Computed values

C16H8Br2N2O2 in P21/c; rVV10; enthalpy of formation -0.18 eV/atom
C6H6N2OTe2 in P21; DFT (LDA); calculated minimum direct band gap 0.686 eV
LaRuPtSi2 in P4/nmm; DFT-PBEsol; minimum optical phonon frequency ω_min at the Γ point (imaginary modes negative) 80.61 cm⁻¹
YGa5AlN7 in R3m; DFT-HSE06; calculated band-gap energy 1.76 eV
Sc2Se2Te in Immm, -0.5% biaxial strain in the (001) plane; DFT-HSE06; length of lattice vector a 3.950 Å; unit cell dimension b 5.339 Å; lattice parameter c 12.71 Å; calculated density 4.650 g cm⁻³; average nearest-neighbor distance ⟨d_NN⟩ 2.728 Å; shortest Te–X distance (X in the first shell) 2.900 Å
C7H6IN3O4S2 in P1; rVV10 (remark: without LO-TO splitting); highest-frequency Γ mode without LO–TO splitting 3378 cm⁻¹
CuIn5 in P4/mmm, biaxially strained by -1.5% in the (100) plane; r²SCAN+D3(BJ)-ATM; D(E) averaged from about 0.2 eV below to about 0.2 eV above E_F 0.433 states/eV per atom; ΔE vs. the undeformed cell 1.748 meV per atom; half-trace of the in-plane stress tensor (compression negative) -0.790 GPa
Ti10Mn8FeCo in I4/mmm; MACE-MPA-0 (machine-learned potential); incompressibility 170 GPa
rock-salt YSe; DFT (LDA); volume per atom 22.7 Å³/atom [experiment: volume = 23.19 Å³/atom (diffraction)]
EuCo4P3 in P4/mmm, biaxially strained by -1% in the (001) plane; DFT-HSE06; net spin moment 0.87 μ_B/atom
Cd2SeO in P-4m2; DFT-PBEsol; enthalpy of formation -0.73 eV/atom
CaSiH6 in R-3; RPA@r²SCAN; enthalpy of formation -0.15 eV/atom
Ge3Si3N8 in R3, -1.5% uniaxial strain along [0001]; PET-MAD-S 1.6 (machine-learned potential); volume per atom 10.3 Å³/atom
Ba3CaO4 in Cmmm; DFT-PBEsol; calculated band-gap energy 1.69 eV
Ti2ReGa2 in P4/mbm; PET-OMat-S (machine-learned potential); minimum optical phonon frequency ω_min at the Γ point (imaginary modes negative) 66.73 cm⁻¹
Fe13Ge3 in Pm-3m, -1.5% uniaxial strain parallel to [110]; DFT-HSE06; net spin moment 2.29 μ_B/atom
Ba2SrIn2As4 in C2/m, +2.4% biaxial strain in the (001) plane; DFT-HSE06; calculated band-gap energy 0.59 eV
Hf5MoIr4 in P4/mmm; optB88-vdW; enthalpy of formation -0.84 eV/atom
CaAg2GeO4 in I222, on the lattice of SrAg2GeO4; DFT-r2SCAN; D(E) averaged from about 0.2 eV below to about 0.2 eV above E_F 0.024 states/eV per atom
AuCu3-type UAl3; DFT (LDA) (remark: not the ground state); volume per atom 18.4 Å³/atom [experiment: volume = 19.23 Å³/atom (diffraction)]
NOBr in Pnma; evGW0@r²SCAN; calculated band-gap energy 2.84 eV
Al5SeP4 in R-3m; PET-MAD-S 1.6 (machine-learned potential); Hill shear modulus 58.37 GPa; E_Hill 146.6 GPa; second-order elastic constant C11 187.5 GPa; second-order elastic constant C12 61.16 GPa; second-order elastic constant C13 53.59 GPa; second-order elastic constant C33 187.6 GPa
TaW3Ni2 in Cmmm; MACE-MPA-0 (machine-learned potential); Hill shear modulus 85.99 GPa; E_Hill 232.5 GPa; ν_VRH 0.352; longitudinal acoustic velocity (polycrystalline average) 4.829 km s⁻¹; speed of sound (shear waves, polycrystal) 2.308 km s⁻¹; θ_D^el 316.4 K
Nb7Sn in I4/mmm, biaxially strained by +2.4% in the (110) plane; SCAN; D(E) averaged from about 0.2 eV below to about 0.2 eV above E_F 1.145 states/eV per atom
BeSe in P63/mmc, at 4 GPa; PET-OMat-S+D3(BJ) (machine-learned potential); volume per atom 13.8 Å³/atom
Cd2ZnS2Se in P3m1, at 1.5 GPa; WC; electron effective mass m* 0.09 mₑ
wurtzite InP; DFT-PBEsol; volume per atom 25.4 Å³/atom [experiment: InP (F-43m): volume = 25.03 Å³/atom (diffraction)]
Nb8Ta3AlMo4 in Pm-3m; DFT (LDA); D(E) averaged from about 0.4 eV below to about 0.4 eV above E_F 0.933 states/eV per atom
beta-LiVPO5; DFT-PBEsol; maximum atom-resolved spin moment 0.967 Bohr magnetons
BClBrI in P21/m, +1% biaxial strain in the (010) plane; rev-vdW-DF2; calculated minimum direct band gap 3.332 eV
Cu2MnSiS3Se in Cm, at 2.5 GPa; DFT-HSE06; net spin moment 0.62 μ_B/atom
A15 Nb3Ir, biaxially strained by +2.4% in the (111) plane; r²SCAN+rVV10; D(E) averaged from about 0.2 eV below to about 0.2 eV above E_F 0.598 states/eV per atom